| compound | space group | case | theory | remark | result | experiment |
|---|---|---|---|---|---|---|
| GdIn3O6 | Pc | - | r2SCAN meta-GGA | - | volume 13.1 Å³ per atom | - |
| PdGa | Pm-3m | - | r2SCAN meta-GGA | - | formation energy per atom -0.56 eV atom⁻¹ | PdGa (P213): formation enthalpy = -143.2 kJ/mol (powder, direct synthesis calorimetry) |
| Co2B6O9F3(NO3) | P3 | - | r2SCAN+U+rVV10 | - | energy relative to the most stable decomposition products 21 meV per atom | - |
| PtSn3O3(O2) | Pc | - | r2SCAN+rVV10 | - | magnetization M 0.00 Bohr magnetons per atom | - |
| anti-Ruddlesden-Popper Ca4Sb2O | - | (001) slab | r2SCAN+rVV10 | - | E_vac − E_VBM 3.83 eV | - |
| Cu3GaO3 | P1 | - | r2SCAN meta-GGA | - | formation energy per atom -1.04 eV atom⁻¹ | - |
| Mg3GaN3 | Cc | - | r2SCAN meta-GGA | - | volume 12.4 Å³ per atom | - |
| Lu2NiMnO6 | P21/c | - | r2SCAN+U | - | largest atom-resolved magnetic moment 2.70 μ_B; magnetization 0.55 T; magnetic energy difference ΔE = E_other − E_FM (lowest-energy other order) 9 meV per magnetic atom | saturation moment per atom = 0.52 μB (2.5 K, magnetometry) |
| La2CuMnO5 | P-6m2 | - | r2SCAN+U | the magnetic order is undecided | magnetization M 0.44 Bohr magnetons per atom | - |
| NiAl2SiO6 | R3 | (10-14) slab | r2SCAN meta-GGA | may be polar | E_surf 1.77 J m-2 | - |
| SrZr2O5 | P21/c | - | r2SCAN meta-GGA | - | density ρ 6.15 g/cm³; energy relative to the most stable decomposition products 77 meV per atom; cohesive energy E_c 7.00 eV atom⁻¹ | - |
| LaAl3Te6 | I222 | - | r2SCAN+rVV10 | - | magnetization M 0.00 Bohr magnetons per atom | - |
| AlZrMoS5 | Pca21 | - | r2SCAN+rVV10 | - | largest atom-resolved magnetic moment 1.68 μ_B; magnetization 0.00 T; magnetic energy difference ΔE = E_other − E_FM (lowest-energy other order) -141 meV per magnetic atom | - |
| HgTeS3 | P21 | - | r2SCAN meta-GGA | - | formation energy per atom -0.02 eV atom⁻¹ | - |
| CdFe4V2O12 | R3m | - | r2SCAN+U | - | bulk modulus B_0 142 GPa | - |
| BiTi2O6 | P-1 | - | r2SCAN+rVV10 | - | density ρ 6.03 g/cm³; energy relative to the most stable decomposition products 22 meV per atom; cohesive energy E_c 5.91 eV atom⁻¹ | - |